Computed values

PBEsol, Reuss's bound at 300 K predicts that RbKLiFeF6 (space group F-43m) has a PBEsol-calculated K_Reuss at 300 K of 38.6 GPa.
PBEsol, Reuss's bound at 300 K predicts that CaMnO3 (space group Pnma) has a PBEsol-calculated K_Reuss at 300 K of 186.7 GPa. Experimentally, it has a bulk modulus of 171 GPa (orthorhombic perovskite, powder, angle-dispersive XRD under pressure).
PBEsol, Reuss's bound at 300 K gives CaPtO3 (space group Cmcm) a PBEsol-calculated K_Reuss at 300 K of 155.4 GPa.